First-principles data

Bi2MnSe4 [I41/amd] by r2SCAN → largest local spin magnetic moment μ_spin 4.265 Bohr magnetons [expt.: Bi2MnSe4 (C2/m): ordered moment 3.45 μB (single crystal, for Mn, 4.2 K, single-crystal neutron diffraction)]
CoMnO3 [R-3] by PBEsol+DMFT → largest screened d-shell local moment in the paramagnetic phase 2.956 Bohr magnetons, largest equal-time local magnetic moment of any d shell 3.136 Bohr magnetons
MoSSe [Pmma], two-dimensional crystal, 1 monolayer by HSE06+D3 → cleavage energy 0.35 J m-2
Sn3Rh9Y3Si2 [P-62m], neutral rhodium vacancy defect (VRh) (12-fold site), 34-atom cell, chemical potentials of the pure elements by MACE-MPA-0 (machine-learned potential) → ΔEf 1.90 eV
wolframite-type scandium orthotantalate(110) surface, thickness t = 11.0 Å by MS2 (remark: doubtful: it includes the strain energy of another functional's geometry) → E_surf 1.62 J m-2
Sc2NbZn [P4/mmm], (110) surface, 4.3 Å film by PBEsol → electronic DOS in a window of about ±0.2 eV centered on the Fermi energy 1.013 states/eV per atom
Mg2SeI2 [R-3m], two-dimensional crystal, 1 monolayer by MACE-MPA-0+D3(BJ) (machine-learned potential) → cleavage energy 0.24 J m-2
ordered In0.25Ga0.25Al0.5N [P3m1] by r2SCAN → cell length a 3.223 Å, unit-cell edge length c 21.12 Å
In2Sc3Mg, (10-10) slab, roughly 9 Å in thickness, a {211} face of the cubic parent, outermost indium substituted with aluminum by PBEsol → electronic DOS in a window of about ±0.2 eV centered on the Fermi energy 1.143 states/eV per atom
Al2InSc5 [I4/mcm], scandium-site titanium (TiSc) (6-fold site), substituted fraction x = 1/20 by rev-vdW-DF2 (remark: doubtful: it includes the strain energy of another functional's geometry) → substitution energy E_sub 0.55 eV
Zn2AgPd8(001) surface [Immm], thickness t = 11.9 Å by r2SCAN → electronic DOS in a window of about ±0.2 eV centered on the Fermi energy 0.866 states/eV per atom
Mn3Ge [P63/mmc], germanium-site beryllium (BeGe), doped with 16.7% beryllium by PBEsol → cell length a 5.036 Å, unit-cell edge length c 4.074 Å, average bond length at the dopant site (12 nearest neighbors) 2.465 Å, volumetric strain based on volume per atom -2.640 %
SnGaAg2Sr(010) surface [Imm2], thickness t = 4.5 Å by r2SCAN+SOC → E_surf 0.79 J m-2
BaMnRuP2 [I-4m2] by SevenNet-l3i5 (machine-learned potential) → Hill-averaged shear modulus GH 37.16 GPa, modulus of elasticity (Hill average) 96.11 GPa, single-crystal elastic constant C11 141.1 GPa, single-crystal elastic constant C12 54.71 GPa, single-crystal elastic constant C13 53.60 GPa, single-crystal elastic constant C33 100.6 GPa
Ni5Pt3GeSi3 [Pm], neutral oxygen interstitial (O_i), 24-atom cell, chemical potentials of the pure elements by LDA (remark: doubtful: it includes the strain energy of another functional's geometry) → ΔEf -0.06 eV
Co3RuNb2 [P63/mmc] by PBEsol → net spin moment 0.19 Bohr magnetons per atom